formula	symmetry	system	theory	remark	volume per atom [Å³ per atom]	lab value
Pt3ZnGa2 intermetallic	No. 123	-	HSE06	-	14.7	-
indium carbide (In4C3)	No. 166	-	HSE06	-	16.8	-
Sc2CuAg intermetallic	No. 123	-	PBEsol	-	17.9	-
La6AsP3Se2	C2	-	r²SCAN+SOC	-	28.4	-
MgRh2In	Fm-3m	-	TM	-	15.5	-
Cs2KOBr	No. 123	-	SevenNet-l3i5 (machine-learned potential)	-	37.3	-
sodium barium bismuth antimonide (Na2Ba2BiSb)	No. 115	-	r²SCAN+D3(BJ)-ATM	-	41.6	-
AlBN2	No. 6	-0.75% (100) biaxial strain	LDA	-	9.1	-
LiNb3O8	C2/c	-	MACE-MPA-0 (machine-learned potential)	-	12.2	LiNb3O8 (P21/c): volume 11.40 Å³/atom (diffraction)
Ca2TiSnO6	Fm-3m	-	rigid-ion Morse (force field)	-	12.1	-
strontium monoaluminate	No. 62	-	vdW-DF3-opt1	-	10.2	SrAl2O4 (P21): volume 13.71 Å³/atom (diffraction)
Heusler TiCu2Al	-	-	optB88-vdW	-	13.7	volume 13.66 Å³/atom (diffraction)
SnSiO4	No. 65	-	LDA	-	9.7	-
Cd3BeSeTe3	Pmm2	-	r²SCAN-L	-	30.4	-
Ti8Mg3Cd intermetallic	No. 12	-	PBEsol	-	18.1	-
Rb2InSbTe4	No. 10	-	optB88-vdW	-	37.5	-
FrRbAg2Te2	P-3m1	at 1.5 GPa	PBEsol	-	33.3	-
Cr7Ir	I4/mmm	-	PBEsol	doubtful	11.6	-
AuAgZnIn intermetallic	No. 216	-	r²SCAN	-	17.7	-
barium lutetium oxide (BaLu2O4)	No. 227	-	LDA	-	16.1	-
disodium tin trioxide	No. 15	-	PBEsol	-	14.7	-
β-tellurium(VI) oxide	-	-	MACE-MPA-0 (machine-learned potential)	-	12.2	volume 11.27 Å³/atom (diffraction)
lead tin arsenide (PbSnAs2)	No. 122	-	r²SCAN	doubtful: it relaxed to a cell whose proportions differ from the given one's by over 8%	30.6	-
ZrTa2W3 intermetallic	No. 123	-	HSE06	-	17.4	-
Rb4NaH5	R-3m	-	r²SCAN	-	24.2	-
CaNi2AgZn2 intermetallic	No. 164	-	r²SCAN	-	16.6	-
MgCuNiAl intermetallic	No. 216	-	LAK	-	13.5	-
B19 TiAu martensite	-	-2% (100) biaxial strain	LDA	doubtful	15.4	unstrained TiAu (Pm-3m): volume 17.23 Å³/atom (diffraction)
InGa4P5	I-4	-	GFN1-xTB (tight binding)	-	23.0	-
ScGeSbTe4	No. 160	-	LDA	-	28.5	-
TaSi4C3Ge2	No. 8	-	HSE06	-	14.1	-
NiAsTe	No. 31	-	HSE06	-	19.1	-